DFT results

Mg₃NiO₄ (Pm-3m, #221); DFT (r2SCAN); ΔHf: -2.54 eV atom⁻¹
double perovskite LiLa₂NbO₆; DFT-PBE; ΔHf: -3.05 eV atom⁻¹
LiMn2CuP2 (P4222); DFT (r2SCAN); ΔHf: -0.56 eV atom⁻¹
BiTeI (P3m1, #156); r2SCAN+rVV10; ΔHf: -0.41 eV atom⁻¹; vs observed: formation enthalpy = -82.58 kJ/mol, or -0.2853 eV/atom (298 K, EMF data of Aliev and Babanly 2008)
LuZnGe (P63/mmc); DFT (r2SCAN); ΔHf: -0.66 eV atom⁻¹
scheelite-type KTcO₄, spin-restricted; DFT (r2SCAN); ΔHf: -1.85 eV atom⁻¹; vs observed: KTcO4 (I41/a): formation enthalpy = -1022 kJ/mol (assessed cycle from measured solution and combustion enthalpies)
NdMnNi₃B (P6/mmm, #191); DFT (r2SCAN); ΔHf: -0.40 eV atom⁻¹
BaCaMg₂ (P4/mmm, #123); DFT (r2SCAN); ΔHf: -0.06 eV atom⁻¹
SrZnNF (P4/nmm, #129); r2SCAN+rVV10; ΔHf: -1.80 eV atom⁻¹
Zr₅Ti₃Mo₂Cu₂ (P4/mmm, #123); DFT (r2SCAN); ΔHf: -0.05 eV atom⁻¹
Hf3Ni3Pb2Bi (Imm2); DFT (r2SCAN); ΔHf: -0.37 eV atom⁻¹
Li₃Ni₄O₈ (R-3, #148); r2SCAN+U; ΔHf: -1.37 eV atom⁻¹